Simulation summary

inverse Heusler Fe₂CoGa
functional: vdW-DF-cx
net magnetization: 1.26 Bohr magnetons per atom
experiment: Fe2CoGa (L2_1, Fm-3m): saturation moment per atom 1.27 μB

TlCr₅Se₈ in C2/m
functional: MS2
net magnetization: 0.21 Bohr magnetons per atom

C15 LuFe2 in Fd-3m
functional: HSEsol
net magnetization: 1.41 Bohr magnetons per atom
experiment: saturation moment per atom 0.99 μB (C15)

AuBe5-type ZrNi5 in F-43m
functional: PBEsol
net magnetization: 0.06 Bohr magnetons per atom

CeMoO₄Cl in Pc
functional: PBE+U
net magnetization: 0.14 Bohr magnetons per atom

nickel orthosilicate spinel
functional: BEEF-vdW
remark: in its own antiferromagnetic order
net magnetization: 0.00 Bohr magnetons per atom

B2 ZrRu in Pm-3m
functional: BLYP
net magnetization: 0.00 Bohr magnetons per atom

LuFe2O4 in R-3m
functional: revPBE
remark: in its own antiferromagnetic order
net magnetization: 0.00 Bohr magnetons per atom
experiment: net moment 0.414 μB/atom (a saturated moment, from the magnetisation)

hauerite (manganese disulfide) in Pa-3
functional: r2SCAN+D4
remark: in its own antiferromagnetic order
net magnetization: 0.00 Bohr magnetons per atom

rock-salt samarium monosulfide, explicit 4f valence electrons
functional: B3LYP
net magnetization: 3.00 Bohr magnetons per atom

C15 ZrZn2 in Fd-3m
functional: B3LYP
net magnetization: 0.32 Bohr magnetons per atom
experiment: saturation moment per atom 0.0567 μB (cubic Laves C15, extrapolated to zero temperature and zero field)

monoclinic copper(II) fluoride
functional: BEEF-vdW
remark: in its own antiferromagnetic order
net magnetization: 0.00 Bohr magnetons per atom